First-principles data

Formula  Symmetry  System  measured  Functional  Result
orthorhombic CdSnPbSe3  Imm2  -  -  evGW0@r2SCAN  calculated minimum direct band gap 1.185 eV
orthorhombic HgInLaS3  Cmcm  +1% strain along the [100] axis, no transverse cell relaxation  -  HSE06 hybrid DFT  calculated minimum direct band gap 1.571 eV
orthorhombic HfSrBaS4  Cmmm  -  -  r2SCAN+SOC  calculated minimum direct band gap 1.049 eV
stannite ZnCu2GeSe4  -  uniaxial strain ∥ [110]: +2%  unstrained ZnCu2GeSe4 (I-4): band gap = 1.38 eV (powder, diffuse reflectance)  HISS+SOC  calculated minimum direct band gap 1.255 eV; strain energy per atom 2.358 meV atom⁻¹; uniaxial stress (+ tensile, − compressive) 1.735 GPa